formula & symmetry & case & theory & remark & result & observed \\
\hline
scheelite strontium tungstate & I41/a & Ir incorporated on the W sublattice, 1-in-4 replacement & PBE0 & doubtful & theoretical width of the largest electronic gap close to E_F 2.542 eV & - \\
RbAu2AsS4 & I222 & P incorporated on the As sublattice, 1-in-4 replacement & DFT (LDA) & - & theoretical width of the largest electronic gap close to E_F 1.184 eV; theoretical HOMO-LUMO gap 1.184 eV & - \\
CsMgAgSe2 & C2/m & - & DFT (LDA) & - & theoretical width of the largest electronic gap close to E_F 2.189 eV; theoretical HOMO-LUMO gap 2.189 eV & - \\
Tl2MnSnTe4 & I-42m & - & B3LYP & not the ground state & theoretical width of the largest electronic gap close to E_F 1.466 eV; theoretical HOMO-LUMO gap 1.466 eV; largest single-site spin moment (m_max) 4.431 Bohr magnetons & - \\
Ba2LaNbO6 & R-3 & - & DFT-HSE06 & - & theoretical width of the largest electronic gap close to E_F 4.686 eV; theoretical HOMO-LUMO gap 4.686 eV & - \\
LiGeBiTe3 & P3m1 & neutral missing Li atom, supercell of 24 atoms & DFT (LDA) & - & theoretical width of the largest electronic gap close to E_F 0.888 eV; theoretical HOMO-LUMO gap 0.000 eV & - \\
Ga2Al3As4Sb & Imm2 & - & DFT (LDA) & - & theoretical width of the largest electronic gap close to E_F 0.642 eV; theoretical HOMO-LUMO gap 0.642 eV & - \\
MgZn2S2Se & P3m1 & - & DD-r2SCANH & - & theoretical width of the largest electronic gap close to E_F 3.622 eV; theoretical HOMO-LUMO gap 3.622 eV & - \\
KBiS2 (potassium bismuth sulfide) & P-3m1 & neutral missing Bi atom, supercell of 36 atoms & DD-RSH-CAM & - & theoretical width of the largest electronic gap close to E_F 1.544 eV; largest single-site spin moment (m_max) 0.144 Bohr magnetons & undoped KBiS2 (R-3m): band gap = 1.55 eV (powder, diffuse reflectance) \\
CaAgAsO4 & I-4 & Sr incorporated on the Ca sublattice, 1-in-4 replacement & DFT-HSE06 & - & theoretical width of the largest electronic gap close to E_F 3.372 eV; theoretical HOMO-LUMO gap 3.372 eV & - \\
MgZn3SeTe3 & Cm & neutral Te-on-Se antisite, supercell of 32 atoms & r2SCANh & - & theoretical width of the largest electronic gap close to E_F 2.222 eV; theoretical HOMO-LUMO gap 2.222 eV & - \\
thortveitite (scandium disilicate) & C2/m & Pb incorporated on the Si sublattice, 1-in-6 replacement & DFT-PBEsol & - & theoretical width of the largest electronic gap close to E_F 2.669 eV; theoretical HOMO-LUMO gap 2.669 eV & - \\
AlB5N6 & P3m1 & Ga incorporated on the B sublattice (site 5 of 5), 5% Ga substitution & PBEsol+D3 & - & theoretical width of the largest electronic gap close to E_F 3.029 eV; theoretical HOMO-LUMO gap 3.029 eV & - \\
Sr2TaN3 & C2/c & As substituting for N (site 1 of 4), 1 in 12 & DD-RSH-CAM & - & theoretical width of the largest electronic gap close to E_F 3.443 eV; theoretical HOMO-LUMO gap 3.443 eV & - \\
MgCd7S8 & P3m1 & Hg incorporated on the Cd sublattice (site 2 of 3), 1-in-14 replacement & DFT-HSE06 & - & theoretical width of the largest electronic gap close to E_F 2.284 eV; theoretical HOMO-LUMO gap 2.284 eV & - \\
ilmenite-type zinc metatitanate & R-3 & Mg incorporated on the Zn sublattice, 1-in-8 replacement & DFT (LDA) & - & theoretical width of the largest electronic gap close to E_F 3.086 eV; theoretical HOMO-LUMO gap 3.086 eV & undoped ZnTiO3 (R-3): band gap = 3.06 eV \\
MgHN & Ama2 & C incorporated on the N sublattice, 1-in-16 replacement & DFT-HSE06 & doubtful & theoretical width of the largest electronic gap close to E_F 1.994 eV & - \\
Sc3InGaN5 & R3m & - & DFT-HSE06 & - & theoretical width of the largest electronic gap close to E_F 1.726 eV; theoretical HOMO-LUMO gap 1.726 eV & - \\
Zr2Sn2SSe7 & P3m1 & - & optPBE-vdW & - & theoretical width of the largest electronic gap close to E_F 0.287 eV; theoretical HOMO-LUMO gap 0.287 eV & - \\
NaIrS2 & R-3m & As incorporated on the S sublattice, 1-in-26 replacement & DFT-HSE06 & - & theoretical width of the largest electronic gap close to E_F 1.256 eV; theoretical HOMO-LUMO gap 0.675 eV; net spin magnetic moment per cell 1 Bohr magnetons; largest single-site spin moment (m_max) 0.198 Bohr magnetons & - \\
Sn2Ge4SeTe5 & Pm & neutral missing Te atom (site 3 of 5), supercell of 24 atoms & r2SCANh & doubtful & theoretical width of the largest electronic gap close to E_F 0.423 eV; theoretical HOMO-LUMO gap 0.423 eV & - \\
CdHg3Se4 & Pmn21 & Sb substituting for Hg (site 2 of 2), 16.7% Sb & WC & - & theoretical width of the largest electronic gap close to E_F 0.364 eV; theoretical HOMO-LUMO gap 0.000 eV & - \\
RbC2N2I3 & Pmmn & Te incorporated on the I sublattice (1-fold site), 1-in-12 replacement & DFT-HSE06 & - & theoretical width of the largest electronic gap close to E_F 2.198 eV; theoretical HOMO-LUMO gap 1.458 eV; net spin magnetic moment per cell 1 Bohr magnetons; largest single-site spin moment (m_max) 0.197 Bohr magnetons & - \\
KMnCl3 (potassium manganese chloride) & P-1 & - & HISS & - & theoretical width of the largest electronic gap close to E_F 6.178 eV; theoretical HOMO-LUMO gap 6.178 eV; largest single-site spin moment (m_max) 4.484 Bohr magnetons & KMnCl3 (α, Pnma): ordered moment = 4.6 μB (for Mn) \\
θ-aluminum oxide & C2/m & Re incorporated on the Al sublattice (4-fold site), 12.5% Re substitution & GW (G0W0 from r2SCAN) & - & theoretical width of the largest electronic gap close to E_F 3.237 eV; theoretical HOMO-LUMO gap 3.237 eV & undoped Al2O3 (θ, C2/m): band gap = 7.4 eV \\
CdZn5Te6 & P-4m2 & Ga incorporated on the Zn sublattice (site 3 of 3), 1-in-10 replacement & DFT-HSE06 & - & theoretical width of the largest electronic gap close to E_F 1.341 eV; theoretical HOMO-LUMO gap 0.000 eV & - \\
In3GaPAs3 & P1 & neutral missing In atom (next to 2 As and 2 P), supercell of 32 atoms & DFT-HSE06 & - & theoretical width of the largest electronic gap close to E_F 0.764 eV; theoretical HOMO-LUMO gap 0.000 eV & - \\
MnAlSi & I4mm & - & N12-SX & - & theoretical width of the largest electronic gap close to E_F 2.177 eV; theoretical HOMO-LUMO gap 2.177 eV & - \\
HfGe5N8 & R-3m & O incorporated on the N sublattice (next to 4 Ge), 1-in-16 replacement & optPBE-vdW & - & theoretical width of the largest electronic gap close to E_F 0.630 eV; theoretical HOMO-LUMO gap 0.000 eV & - \\
NaScBi2O6 & R3 & - & DSH & doubtful & theoretical width of the largest electronic gap close to E_F 2.294 eV & - \\
MgP4 (magnesium tetraphosphide) & P21/c & - & DD-r2SCANH & - & theoretical width of the largest electronic gap close to E_F 1.292 eV; theoretical HOMO-LUMO gap 1.292 eV & - \\
BaZrO3 (BZO) & I4/mcm & Sr incorporated on the Zr sublattice, 1-in-8 replacement & HISS & doubtful: the cell isn't fully relaxed & theoretical width of the largest electronic gap close to E_F 4.439 eV; theoretical HOMO-LUMO gap 0.086 eV; net spin magnetic moment per cell 2 Bohr magnetons; largest single-site spin moment (m_max) 0.383 Bohr magnetons & undoped BaZrO3 (cubic perovskite, Pm-3m): band gap = 5.3 eV \\